crystal  space group  case  method  remark  result  lab value
FeCoNi  I4mm  -  DFT (PBEsol)  -  lattice constant a 2.451 Å; lattice constant c 10.63 Å; density 9.019 g/cm³; mean distance to the nearest neighbour 2.449 Å; mean distance from Ni to its 12 nearest neighbours 2.464 Å  -
WSeTe  -  2D form, two layers, turned 180°, Te over W  PBE+D3(BJ)  -  lattice constant a 3.385 Å; mean distance to the nearest neighbour 2.603 Å; height between the outermost atoms 10.15 Å; spacing of the two layers' centres 6.633 Å  -
SnSe2  -  2D form, two layers, parallel, Se over a deeper Se  r2SCAN+D3(BJ)  -  lattice constant a 3.823 Å; mean distance to the nearest neighbour 2.712 Å; height between the outermost atoms 9.395 Å; spacing of the two layers' centres 6.243 Å  -
GaAlPAs  R3m  -  DFT (PBE)  -  lattice constant a 3.975 Å; lattice constant c 19.47 Å; density 3.788 g/cm³; mean distance to the nearest neighbour 2.409 Å; mean distance from Ga to its 4 nearest neighbours 2.436 Å  -
alpha-SnS  -  -  rev-vdW-DF2  -  lattice constant a 11.35 Å; lattice constant b 4.026 Å; lattice constant c 4.317 Å; density 5.079 g/cm³; mean distance to the nearest neighbour 2.648 Å; mean distance from S to its 3 nearest neighbours 2.679 Å  a = 11.4, b = 4.091, c = 4.21 Å (diffraction, on the paper's own axes), density 5.08 g/cm³ (288 to 298 K)
PbBaAsI  Pmm2  -  DFT (PBE)  -  lattice constant a 4.503 Å; lattice constant b 5.456 Å; lattice constant c 8.382 Å; density 4.405 g/cm³; mean distance to the nearest neighbour 3.063 Å; mean distance from Pb to its 2 nearest neighbours 2.840 Å  -
CuNiCo  P3m1  -  DFT (PBEsol)  -  lattice constant a 2.462 Å; lattice constant c 6.100 Å; density 9.393 g/cm³; mean distance to the nearest neighbour 2.434 Å; mean distance from Co to its 12 nearest neighbours 2.465 Å  -
ordered AlTe0.5Se0.5  -  2D form  PBE+D3(BJ)  -  lattice constant a 3.902 Å; mean distance to the nearest neighbour 2.551 Å; height between the outermost atoms 5.021 Å  -
SnS2  -  2D form, two layers, parallel, S over S  PBE+D3(BJ)  -  lattice constant a 3.654 Å; mean distance to the nearest neighbour 2.579 Å; height between the outermost atoms 9.561 Å; spacing of the two layers' centres 6.592 Å  -
BiSbTe3  -  2D form, two layers, parallel, Te over a deeper Te  PBE+D3(BJ)  -  lattice constant a 4.300 Å; mean distance to the nearest neighbour 3.051 Å; height between the outermost atoms 17.53 Å; spacing of the two layers' centres 10.07 Å  -
GaAgO2  P3m1  -  DFT (PBEsol)  -  lattice constant a 3.135 Å; lattice constant c 6.190 Å; density 6.604 g/cm³; mean distance to the nearest neighbour 1.934 Å; mean distance from Ag to its 4 nearest neighbours 2.288 Å  -
PtSe2  -  2D form, two layers, parallel, Se over a deeper Se  PBE+D3(BJ)  -  lattice constant a 3.731 Å; mean distance to the nearest neighbour 2.518 Å; height between the outermost atoms 7.610 Å; spacing of the two layers' centres 4.979 Å  -
SnZnSe2  -  sheet, two layers, parallel, Se over Zn  PBE+D3(BJ)  -  lattice constant a 4.002 Å; mean distance to the nearest neighbour 2.564 Å; height between the outermost atoms 12.73 Å; spacing of the two layers' centres 7.855 Å  -
ordered InSe0.5S0.5  -  2D form  PBE+D3(BJ)  -  lattice constant a 3.944 Å; mean distance to the nearest neighbour 2.597 Å; height between the outermost atoms 5.287 Å  -
ScSbSeTe2  -  2D form, two layers, turned 180°, Se over Sc  PBE+D3(BJ)  -  lattice constant a 4.088 Å; mean distance to the nearest neighbour 2.847 Å; height between the outermost atoms 16.94 Å; spacing of the two layers' centres 9.947 Å  -
WSSe  -  2D form, two layers, turned 180°, S over a hollow  PBE+D3(BJ)  -  lattice constant a 3.220 Å; mean distance to the nearest neighbour 2.454 Å; height between the outermost atoms 9.578 Å; spacing of the two layers' centres 6.317 Å  -
WS2  -  2D form, two layers, turned 180°, S over S  PBE+D3(BJ)  -  lattice constant a 3.157 Å; mean distance to the nearest neighbour 2.409 Å; height between the outermost atoms 9.800 Å; spacing of the two layers' centres 6.646 Å  -
MnFeNi2  I-4m2  -  DFT (PBEsol)  not the ground state  lattice constant a 3.473 Å; lattice constant c 6.805 Å; density 9.230 g/cm³; mean distance to the nearest neighbour 2.431 Å; mean distance from Fe to its 12 nearest neighbours 2.439 Å  -
Sc2SeTe2  -  2D form  PBE+D3(BJ)  -  lattice constant a 4.010 Å; mean distance to the nearest neighbour 2.777 Å; height between the outermost atoms 6.705 Å  -
ordered In0.5Ga0.5Se  -  2D form, two layers, turned 180°, Se over In  PBE+D3(BJ)  -  lattice constant a 3.892 Å; mean distance to the nearest neighbour 2.572 Å; height between the outermost atoms 13.35 Å; spacing of the two layers' centres 8.220 Å  -
hexagonal La2O3  P-3m1  -  DFT (PBE)  -  lattice constant a 3.938 Å; lattice constant c 6.182 Å; density 6.517 g/cm³; mean distance to the nearest neighbour 2.443 Å; mean distance from La to its 7 nearest neighbours 2.541 Å  a = 3.937, c = 6.13 Å (hexagonal), density 6.51 g/cm³ (hexagonal, X-ray)
WSTe  -  2D form, two layers, parallel, S over Te  r2SCAN+D3(BJ)  -  lattice constant a 3.346 Å; mean distance to the nearest neighbour 2.522 Å; height between the outermost atoms 10.60 Å; spacing of the two layers' centres 7.233 Å  -
Ga2InAsSb2  P3m1  -  DFT (PBEsol)  -  lattice constant a 4.322 Å; lattice constant c 10.57 Å; density 5.563 g/cm³; mean distance to the nearest neighbour 2.580 Å; mean distance from As to its 4 nearest neighbours 2.596 Å  -
ordered In0.5Ga0.5Te  -  2D form  PBE+D3(BJ)  -  lattice constant a 4.181 Å; mean distance to the nearest neighbour 2.692 Å; height between the outermost atoms 5.323 Å  -